{"formula": "CSe2", "sg": "Pa-3", "case": "P = 0.5 GPa", "xc": "r2SCAN+rVV10", "mean electron mass [m_e]": 1.62}
{"formula": "Mn2Fe2Al7", "sg": "C2/m", "xc": "DFT (PBEsol)", "net moment [μB/atom]": 0.07}
{"formula": "BaMnO3", "sg": "P-3m1", "xc": "HSE06 hybrid DFT", "remark": "not the ground state", "hole mass (harmonic mean over directions) [m_e]": 1.475, "largest spin moment on one atom [μB]": 2.846, "experiment": "BaMnO3 (P63/mmc): ordered moment 1.31 μB (for Mn, 1.7 K, neutron powder diffraction)"}
{"formula": "BaTiAs2O8", "sg": "P-3", "xc": "DFT-LDA", "calculated band gap [eV]": 2.91}